First-principles data

Task: estimate the PET-OMAD-S (machine-learned potential) result for Bi2S6SbSc (space group #1) (-2.4% uniaxial strain along [001]).
Answer: cell volume per atom 25.2 Å³ per atom

Task: estimate the TM result for B1 NY (-3% uniaxial strain along [001]).
Answer: cell volume per atom 14.3 Å³ per atom
In experiments on unstrained NY (Fm-3m), the volume is 14.65 Å³/atom (diffraction).

Task: estimate the DFT-HSE06 result for CNTi4 (space group #65).
Answer: cell volume per atom 12.5 Å³ per atom

Q: What does LDA+U give for BaPbWO6 (space group P312)?
A: The cell volume per atom is 15.9 Å³ per atom.

Task: estimate the PET-OMat-S (machine-learned potential) result for Cu4MgSn (space group #216).
Answer: cell volume per atom 14.7 Å³ per atom

Task: estimate the DFT-PBEsol result for Cd2SnPbAs4 (space group I-42m).
Answer: cell volume per atom 28.7 Å³ per atom

Q: What does DFT-r2SCAN give for Al3Zn (space group #139)?
A: The cell volume per atom is 15.7 Å³ per atom.

Q: What does rVV10 give for As3ScSe4Te2 (space group #8)?
A: The cell volume per atom is 26.9 Å³ per atom.

Task: estimate the sX-LDA result for Ge2P2Te5 (space group #164).
Answer: cell volume per atom 25.1 Å³ per atom

Q: What does optB88-vdW give for AlAuCuGa (space group #67)?
A: The cell volume per atom is 16.5 Å³ per atom.

Q: What does PET-OMAD-S (machine-learned potential) give for Br2Cl4Cs2Hf (space group #12)?
A: The cell volume per atom is 31.6 Å³ per atom.

Task: estimate the DFT-HSE06 result for NiW2 (space group #140).
Answer: cell volume per atom 13.9 Å³ per atom

Q: What does DFT-r2SCAN give for beta-cristobalite O2Si (space group #122) (+0.8% biaxial strain in the (001) plane)?
A: The cell volume per atom is 15.2 Å³ per atom.
Experiment gives unstrained O2Si (P3121) a volume of 12.58 Å³/atom (diffraction).

Task: estimate the DFT-PBEsol result for AlGaIn2Se4 (space group #5).
Answer: cell volume per atom 25.0 Å³ per atom

Q: What does PET-OMat-S (machine-learned potential) give for MgMoN2 (space group #194) (+0.8% biaxial strain in the (11-20) plane)?
A: The cell volume per atom is 9.9 Å³ per atom.
In experiments on unstrained MgMoN2 (P63/mmc), the volume is 9.68 Å³/atom (298 K, diffraction).

Task: estimate the DFT-PBEsol result for CHf2In (space group #160).
Answer: cell volume per atom 17.2 Å³ per atom